Computed values

compound	symmetry	system	experiment	method	remark	result
BAl3P2As2	Pmm2	-	-	PW91	-	directionally averaged hole effective mass (harmonic mean) 0.287 m_0
PbRuO3	I4/mcm	-	-	DFT-PBEsol	-	theoretical density 9.804 g/cm³; mean nearest-neighbor separation 2.094 Å; unit-cell edge length a 5.508 Å; c-axis lattice parameter 7.956 Å; average of the 12 shortest interatomic distances from the Pb site 2.784 Å
AlScY2N4	R3m, No. 160	-	-	MACE-MPA-0 (machine-learned potential)	-	enthalpy of formation -1.5 eV/atom
YLa3O6	R-3, No. 148	under biaxial strain of -1% in the (0001) plane	-	HSE06@PBE	-	calculated energy gap 5.6 eV
LiBGeO4	I-4, No. 82	+2.4% (001) biaxial strain, out-of-plane dimension fixed	-	SevenNet-0 (machine-learned potential)	without LO-TO splitting	top zone-centre optical mode 855 cm^-1
FeTiO3	Cmcm, No. 63	-	-	MACE-MPA-0 (machine-learned potential)	-	relative energy E_rel (reference: R-3 structure) 105.9 meV per atom
W3HfSe6Te2	P-6m2	-	-	DFT-HSE06	-	calculated energy gap 0.0 eV
rokühnite (H4FeO2Cl2)	-	-	volume = 12.06 Å³/atom (diffraction)	SevenNet-l3i5 (machine-learned potential)	-	average volume per atom 13 Å^3/atom
Mg2ZnO3	Immm	-	-	DFT-PBEsol	without LO-TO splitting	top zone-centre optical mode 488 cm^-1
PbGe9	Imm2, No. 44	-	-	DFT-PBE	-	distance from Pb to its farthest first-shell neighbor 2.737 Å
AlGaIn2As3P	Cm, No. 8	under biaxial strain of -1.2% in the (001) plane	-	PET-OMat-S (machine-learned potential)	-	average volume per atom 25 Å^3/atom
Ni2AsBr	P-6m2, No. 187	-	-	DFT-PBEsol	-	electronic density of states near the Fermi level (within about 0.2 eV) 0.691 states/eV per atom; average electron speed at the Fermi level 3.325 10⁵ m/s